When stannite-type Cu2HgGeTe4 is calculated with HSE06, the calculated least direct gap is 0.42 eV and the calculated band gap with spin-orbit coupling is 0.13 eV.
When CaSiTeO6 (P312) is calculated with HSE06, the calculated least direct gap is 5.91 eV, the calculated band gap with spin-orbit coupling is 5.64 eV, the density is 4.55 g/cm³ and the energy above competing phases is 14 meV/atom.
When spinel magnesium indium oxide is calculated with r²SCAN+U, the calculated least direct gap is 2.60 eV and the calculated band gap with spin-orbit coupling is 2.60 eV.
When Ra2MnS3 (Pnma) is calculated with HSE06, the calculated least direct gap is 2.96 eV.
When Tb3In5S12 (P21/m) is calculated with HSE06 (remark: 4f levels left out), the calculated least direct gap is 2.52 eV and the calculated band gap with spin-orbit coupling is 2.41 eV.
We ran r²SCANh on SrGa2O4 (P21/c) and found that its calculated least direct gap is 4.75 eV, its density is 4.84 g/cm³ and its energy above competing phases is -17 meV/atom.
We ran HSE06 on Sr5Bi3N (I4/mcm) and found that its calculated least direct gap is 1.08 eV.
When kesterite Ag2ZnGeS4 (I-4) is calculated with HSE06+D3, the calculated least direct gap is 2.28 eV, the calculated band gap with spin-orbit coupling is 2.27 eV, the density is 4.80 g/cm³ and the energy above competing phases is -18 meV/atom. Measurements on Ag2ZnGeS4 (tetragonal) find a density of 4.6799 g/cm³ (calculated from X-ray lattice parameters). Measurements on Ag2ZnGeS4 (tetragonal, I-42m) find a band gap of 2.5 eV.
When CdAlSbTe (Pmn21) is calculated with HSE06, the calculated least direct gap is 1.75 eV, the calculated band gap with spin-orbit coupling is 1.53 eV, the density is 5.04 g/cm³ and the energy above competing phases is 11 meV/atom.
When Cs2P2S6 (Immm) is calculated with HSE06, the calculated least direct gap is 2.93 eV.
When NaSnSbTe3 (P3m1) is calculated with HSE06, the calculated least direct gap is 0.81 eV, the density is 5.60 g/cm³ and the energy above competing phases is 7 meV/atom.
When barium germanate (P212121) is calculated with HSE06, the calculated least direct gap is 5.55 eV and the calculated band gap with spin-orbit coupling is 5.48 eV.
We ran HSE06 on calcium zirconate (R3c) and found that its calculated least direct gap is 6.18 eV and its calculated band gap with spin-orbit coupling is 6.04 eV.
We ran HSE06 on Mg2TeO5 (C2/c) and found that its calculated least direct gap is 4.56 eV and its calculated band gap with spin-orbit coupling is 4.41 eV.
We ran r2SCAN on half-Heusler ZrNiSn (F-43m) and found that its calculated least direct gap is 1.16 eV. When it is measured, the smallest direct gap is 1.0 eV (half-Heusler, single crystal, optical reflectivity with Kramers-Kronig analysis).
When strontium peroxide (Immm) is calculated with HSE06, the calculated least direct gap is 4.33 eV.
We ran HSE06 on zircon-type lutetium phosphate and found that its calculated least direct gap is 8.00 eV. In experiments on it, the optical gap is 8.6 eV (host exciton creation energy).
When CdZnSeS (R3m) is calculated with HSE06, the calculated least direct gap is 1.63 eV and the calculated band gap with spin-orbit coupling is 1.49 eV. When Cd0.5Zn0.5S0.5Se0.5 (wurtzite, P63mc) is measured, the band gap is 2.43 eV (film, 300 K, optical transmission).
We ran HSE06 on CaGeF6 (R-3) and found that its calculated least direct gap is 9.03 eV.
When MgGe2O5 (Cmcm) is calculated with HSE06, the calculated least direct gap is 4.57 eV, the calculated band gap with spin-orbit coupling is 4.44 eV, the density is 4.92 g/cm³ and the energy above competing phases is 83 meV/atom.
We ran r2SCAN on Cs2K2OI2 (I4/mmm) and found that its calculated least direct gap is 1.93 eV.
When anti-Ruddlesden–Popper Ca4As2O (I4/mmm) is calculated with HSE06, the calculated least direct gap is 2.19 eV.
We ran HSE06 on avicennite (thallium(III) oxide) and found that its calculated least direct gap is 0.26 eV. In the lab, it shows a band gap of 1.4 eV (degenerate n-type).
We ran HSE06 on In4GeS4 (Pa-3) and found that its calculated least direct gap is 2.01 eV, its calculated band gap with spin-orbit coupling is 1.96 eV, its density is 4.66 g/cm³ and its energy above competing phases is -9 meV/atom.
When BaNd2S4 (I-42d) is calculated with HSE06 (remark: 4f levels left out), the calculated least direct gap is 2.93 eV and the calculated band gap with spin-orbit coupling is 2.74 eV.
When GdAgTe2 (P-421m) is calculated with HSE06, the calculated least direct gap is 1.55 eV and the calculated band gap with spin-orbit coupling is 1.54 eV.
When LiGeSbSe3 (P3m1) is calculated with HSE06, the calculated least direct gap is 0.97 eV.
When Ir2BrCl5 (Cm) is calculated with HSE06, the calculated least direct gap is 3.27 eV.
When CsSm2CuSe4 (Cmcm) is calculated with HSE06 (remark: 4f levels left out), the calculated least direct gap is 1.73 eV.
We ran HSE06 on Mg2HgSe3 (Imm2) and found that its calculated least direct gap is 2.14 eV.
We ran r²SCAN+rVV10 on AsI7 (P-421m) and found that its calculated least direct gap is 0.83 eV.
We ran HSE06 on CuInTeS (I212121) and found that its calculated least direct gap is 0.81 eV and its calculated band gap with spin-orbit coupling is 0.68 eV.